Simulation summary

When InVO4 [Cmcm] is calculated with PBE+U, the bulk modulus K is 78 GPa. Experimentally, it has a bulk modulus of 69 GPa (CrVO4-type). We ran LAK on CdSiP2 [I-42d] and found that its bulk modulus K is 81 GPa. When CdSiP2 (I-42d) is measured, the bulk modulus is 97 GPa (chalcopyrite). We ran rVV10 on Ca3Fe2Si3O12 [Ia-3d] and found that its bulk modulus K is 141 GPa. When it is measured, the bulk modulus is 159 GPa (andradite (garnet), single crystal, single-crystal X-ray diffraction). When chromium gallium carbide (Cr2GaC) [P6_3/mmc] is calculated with r2SCAN, Reuss's bound at 300 K, the bulk modulus K is 136 GPa. Experiment gives it a bulk modulus of 188 GPa (MAX phase). When perovskite NaOsO3 is calculated with r2SCAN+D3, the bulk modulus K is 171 GPa. When it is measured, the bulk modulus is 152 GPa (orthorhombic perovskite, synchrotron XRD compression to 41 GPa). When Ti2AlN [P63/mmc] is calculated with OFR2, the bulk modulus K is 169 GPa. In the lab, Ti2AlN (P63/mmc) shows a bulk modulus of 169 GPa (MAX phase). When γ-nickel is calculated with PBE+D3, the bulk modulus K is 219 GPa. Experiment gives it a bulk modulus of 187.6 GPa (0 K). We ran DFT (LDA) on cyanospinel potassium tetracyanocadmate and found that its bulk modulus K is 21 GPa.